DFT results

Hf2VAl (P4/mmm, #123)
functional: GGA-PBEsol
volume: 17.8 Å³ per atom

B19 TiPd (Pmma)
functional: GGA-PBEsol
volume: 15.1 Å³ per atom
experiment: TiPd (Pm-3m): volume = 16.08 Å³/atom (diffraction)

NaAgTa2N4 (C2, #5), ordered variant in I-4
functional: r2SCAN meta-GGA
volume: 15.1 Å³ per atom

A15 Mo3Ge, at p = 6 GPa
functional: DFT-LDA
volume: 14.3 Å³ per atom

Ga6AlAsSb6 (R3m, #160), -1% biaxial strain parallel to (0001)
functional: r2SCAN meta-GGA
volume: 27.7 Å³ per atom

Y2MnZrS6 (R3, #146), -0.8% biaxial strain parallel to (10-10)
functional: HSE06 hybrid DFT
volume: 22.8 Å³ per atom

Sr2AlNbO6 (P4/mmm), P4/mmm order with 67% unlike pairs
functional: GAM
volume: 12.3 Å³ per atom

SnMoS2Se2 (Pm)
functional: BEEF-vdW
volume: 25.3 Å³ per atom

Y5Ge3 (P6_3/mcm, #193)
functional: SevenNet-0 (machine-learned potential)
volume: 25.5 Å³ per atom

CuSn2Sb3 (Cm), +0.5% biaxial strain in the (001) plane
functional: GGA-PBEsol
volume: 31.2 Å³ per atom

C2F3N (P2_1/c, #14), at p = 1.5 GPa
functional: r2SCAN+D3(BJ)-ATM
volume: 12.7 Å³ per atom

C18H4I4N4S4 (P-1), at 2 GPa
functional: HSE06+D3
volume: 14.5 Å³ per atom

ZrNi7 (P-6m2)
functional: PET-OMat-S (machine-learned potential)
volume: 11.9 Å³ per atom

MgCdBe2Te4 (P3m1, #156)
functional: HSE06 hybrid DFT
volume: 28.1 Å³ per atom

Li2CuSbS4 (Pc, #7)
functional: r2SCAN meta-GGA
volume: 21.0 Å³ per atom

In3Ga5P6As2 (R3m, #160)
functional: PET-OMAD-S (machine-learned potential)
volume: 22.7 Å³ per atom

MgTiH6 (R-3, #148)
functional: vdW-DF3-opt1
volume: 8.6 Å³ per atom

MnFe5PtCo (Amm2, #38)
functional: GGA-PBEsol
volume: 11.8 Å³ per atom

ZrV3 (P4/nmm, #129)
functional: DFT-LDA
volume: 14.9 Å³ per atom

Ti4NiAg (P4/mmm, #123), -2% biaxial strain parallel to (110)
functional: HSEsol
volume: 15.0 Å³ per atom

Ta6Mo (I4/mmm, #139), at p = 3 GPa
functional: WC
volume: 17.1 Å³ per atom

Ni2In3 (P-3m1, #164), under uniaxial strain of -1.2% in the [0001] direction
functional: r2SCAN meta-GGA
volume: 17.5 Å³ per atom
experiment: unstrained Ni2In3 (P-3m1): volume = 17.65 Å³/atom (diffraction)

Nb2AuC (P6_3/mmc, #194), +3% biaxial strain parallel to (11-20)
functional: GGA-PBEsol
volume: 15.1 Å³ per atom

Ta4Mo3 (C2/m, #12), -0.5% biaxial strain parallel to (001)
functional: EAM (force field)
volume: 16.8 Å³ per atom